1. zinc-blende indium monophosphide (F-43m, cubic), [110] axis strained uniaxially by -2%: GFN1-xTB (tight binding) strain-induced change in total energy 2.413 meV per atom, longitudinal stress in uniaxial tension (+) or compression (−) -1.464 GPa
2. tungstyl chloride (Pmc21, orthorhombic), under uniaxial strain of -3% in the [100] direction, other dimensions fixed: r2SCAN+rVV10 computed smallest valence-to-conduction band gap at the same k-point 2.158 eV [experimental value: unstrained WO2Cl2 (Cc): band gap = 2.8 eV (UV-vis diffuse reflectance)]
3. MnCoSeTe (P3m1), +1% uniaxial strain along [0001]: DFT-PBEsol volume 16.9 Å³ per atom
4. Sn6Mn6Sc (P6/mmm, hexagonal), spin-polarized, FM: DFT-PBEsol electronic DOS in a window of about ±0.4 eV centered on the Fermi energy 0.536 states/eV per atom, spin polarization P close to the Fermi level -16.12 %, largest local spin magnetic moment μ_spin 2.259 μB [experimental value: Sn6Mn6Sc (P6/mmm): ordered moment = 2.15 μB (for Mn, roughly, at 2 K, by neutron diffraction)]
5. MoNbN2 (P-6m2, hexagonal): DFT-PBE volume 10.4 Å³ per atom
6. HfWTi2O8 (P-4m2), +1% biaxial strain in the (110) plane: DFT-PBE largest local spin magnetic moment μ_spin 0.556 μB, strain-induced change in total energy 0.876 meV per atom, mean biaxial stress (tension positive) 1.285 GPa
7. 4H-zinc monosulfide: Stillinger-Weber (force field) (remark: without LO-TO splitting) highest-frequency Γ mode without LO–TO splitting 473 cm⁻¹ [experimental value: ZnS (F-43m): highest zone-centre phonon = 276.9 cm⁻¹ (inelastic neutron scattering at room temperature)]
8. SnGe (P63mc), at 1 GPa: DFT-PBE electronic density of states at the Fermi level N(EF) 0.018 states/eV per atom
9. TiZr2SiO8 (Cmm2, orthorhombic): DFT-PBE unit cell dimension a 6.562 Å, unit-cell parameter b 6.627 Å, unit-cell edge length c 6.148 Å, ρ_calc 4.800 g/cm³, mean nearest-neighbour distance 1.911 Å
10. NbTaAsP (Imm2, orthorhombic), pressure: 7.5 GPa: LAK electronic DOS in a window of about ±0.2 eV centered on the Fermi energy 0.141 states/eV per atom
11. GeSb2SeTe3, free-standing 2D crystal, +2.4% in-plane uniaxial strain perpendicular to the shortest lattice vector: DFT-PBEsol (remark: doubtful) VBM depth below vacuum 5.71 eV
12. NbY2Te2S (P-3m1, trigonal): DFT-PBE volume 24.2 Å³ per atom
13. PdNa2C2 (P-3m1, trigonal), biaxially strained by +2.4% in the (0001) plane, cell otherwise fixed: DFT-PBEsol frequency of the lowest Γ-point optical mode (negative values denote imaginary frequencies) 81.26 cm⁻¹
14. TaLi2PO6 (R3, rhombohedral): DFT-PBEsol static dielectric constant 27.6
15. Ta2LaCaO6 (Fm-3m, cubic): BLYP computed E_gap 0.00 eV
16. Pb3Sn3C4Ge2 (P3m1, trigonal): rev-vdW-DF2 electronic DOS in a window of about ±0.4 eV centered on the Fermi energy 0.219 states/eV per atom